Ag$_2$MgTiS$_4$ (I$\bar{4}$)
functional: r2SCAN meta-GGA
phonon cut-off frequency ν$_{max}$: 450 cm⁻¹
highest zone-center longitudinal optical phonon frequency: 450 cm⁻¹
average phonon wavenumber: 199 cm⁻¹
Debye temperature from the mean phonon frequency: 383 K
maximum phonon gap: 38 cm⁻¹
zero-point energy (ZPE): 37.1 meV per atom

Ba$_5$Si$_2$N$_6$ (P2$_1$2$_1$2$_1$)
functional: r2SCAN meta-GGA
remark: signs depend on the cell's orientation
d$_{14}$ (SHG): -6.72 pm/V

CuAu3 (Pm-3m)
functional: r2SCAN meta-GGA
high-energy cut-off of the phonon spectrum: 23 meV

Ba$_2$Mg$_3$F$_{10}$ (C2/m), T = 300 K
functional: r2SCAN meta-GGA
upper cut-off frequency enclosing 50% of the integrated spectral thermal conductivity κ(ω) for 100 nm grains: 54 cm⁻¹
upper cut-off frequency enclosing 90% of the integrated spectral thermal conductivity κ(ω) for 100 nm grains: 318 cm⁻¹

Ca$_2$RuH$_6$ (Fm$\bar{3}$m), holes
functional: HSE06+SOC
remark: The holes are so heavy that they may hop rather than move in bands, which the calculation assumes
S (900 K, doping 1e+18 cm⁻³): 944 μV/K
S (900 K, doping 1e+19 cm⁻³): 746 μV/K
S (900 K, doping 1e+20 cm⁻³): 547 μV/K
S (900 K, doping 1e+21 cm⁻³): 350 μV/K

Tl$_2$CO$_3$ (C2/m), holes
functional: r2SCAN+SOC
S (900 K, doping 1e+18 cm⁻³): 782 μV/K
S (900 K, doping 1e+19 cm⁻³): 584 μV/K
S (900 K, doping 1e+20 cm⁻³): 386 μV/K
S (900 K, doping 1e+21 cm⁻³): 194 μV/K

Mg$_2$ZnTeO$_6$ (R3), holes
functional: HSE06+SOC
S (300 K, doping 1e+18 cm⁻³): 759 μV/K
S (300 K, doping 1e+19 cm⁻³): 561 μV/K
S (300 K, doping 1e+20 cm⁻³): 366 μV/K
S (300 K, doping 1e+21 cm⁻³): 189 μV/K

open-framework Si (Si24) (Cmcm), at 600 K
functional: r2SCAN meta-GGA
median heat-carrier MFP: 180 nm
thermal-conductivity-weighted median phonon group velocity: 4.4 km/s
median phonon scattering time for heat-carrying modes: 35 ps

MnZrSnO6 (P42nm)
functional: r2SCAN+U
Mn root mean square displacement (1D RMSD) at 298 K: 0.053 angstrom
Zr root mean square displacement (1D RMSD) at 298 K: 0.064 angstrom
Sn root mean square displacement (1D RMSD) at 298 K: 0.056 angstrom
O root mean square displacement (1D RMSD) at 298 K: 0.074 angstrom

Ta$_4$CN (C2/m)
functional: r2SCAN meta-GGA
Ta root mean square displacement (1D RMSD) at 298 K: 0.050 angstrom
C root mean square displacement (1D RMSD) at 298 K: 0.059 angstrom
N root mean square displacement (1D RMSD) at 298 K: 0.060 angstrom

AgIn$_2$AsSe$_2$ (I$\bar{4}$m2)
functional: r2SCAN+rVV10
percentage lattice strain Δa/a at 1% volume dilatation: 0.33
Δc/c$_0$ in percent at a ΔV/V$_0$ of 1%: 0.33

Ca$_4$PtO$_6$ (R$\bar{3}$c)
functional: r2SCAN meta-GGA
average volume per atom: 12.8 Å3/atom
expt.: volume 12.87 Å³/atom (296 K, diffraction)